Calculated properties

Li2ZnGeS4 (I-42m)
functional: DFT (r2SCAN)
bulk modulus B_0: 50 GPa

MgGa2Se4 (I-4)
functional: r2SCAN+rVV10
elastic shear modulus: 22 GPa
Young's modulus E: 55 GPa

silicon arsenide (R3m)
functional: hybrid DFT (HSE06)
theoretical E_g^dir: 2.58 eV
measured: SiAs (C2/m): band gap 1.45 eV (powder, diffuse reflectance)

GeSeS (1 0 0) surface (P21/c)
functional: r2SCAN+rVV10
surface energy: 0.13 J/m2

Ti2In (P63/mmc), no spin
functional: DFT (r2SCAN)
theoretical band-gap energy: 0.00 eV

Sr3In2O5F2 (I4/mmm)
functional: hybrid DFT (HSE06)
theoretical E_g^dir: 4.56 eV

MnFeGa2 (P4/mmm)
functional: PBEsol+DMFT at 600 K with a fixed double counting
minimum of the magnetic-ion character at the VBM and at the CBM (DMFT, 0 if gapless or if the gap is set by a wide band): 0.00 %

CdMnTe2 (0001) surface (R3m)
functional: r2SCAN+rVV10
remark: may be polar
surface energy: 0.66 J/m2

Hf3ZnO (Cmcm)
functional: DFT (r2SCAN)
enthalpy of formation: -1.23 eV atom⁻¹

Sr2OTe (P4/nmm)
functional: HSEsol
magnetization M: 0.00 μ_B/atom

FeGe3 (Cmce)
functional: DFT (r2SCAN)
elastic shear modulus: 66 GPa
Young's modulus E: 154 GPa

Cr5Ga (11-20) surface (P-3m1)
functional: DFT (r2SCAN)
surface energy: 2.20 J/m2

Co21In2B6 (Fm-3m)
functional: DFT (r2SCAN)
enthalpy of formation: -0.06 eV atom⁻¹

Heusler Co2FeGe (3 3 1) surface (Fm-3m)
functional: DFT (r2SCAN)
vacuum work function: 4.27 eV

La3CuSnSe7 (P63)
functional: a photovoltaic cell's simulation (drift-diffusion, with HSE06's gap and AMSET on r2SCAN's bands)
optical-to-electrical conversion efficiency under 520 nm laser irradiation: 7.1 %
FF under 520 nm laser irradiation: 50 %
short-circuit responsivity under a 520 nm laser: 92 mA/W
open-circuit photovoltage under laser excitation at 520 nm: 1.53 V

ZnAsP (I212121)
functional: r2SCANh
theoretical E_g^dir: 2.29 eV
theoretical density: 4.76 g cm⁻³
signed distance to the hull of all other phases (positive above): 111 meV/atom